β-FeLiPO4 was studied in TM, where its maximum site-projected spin moment equals 3.611 Bohr magnetons. In experiments on FeLiPO4 (olivine, orthorhombic, Pnma), the ordered moment is 4.09 μB (for Fe, quoted from earlier work).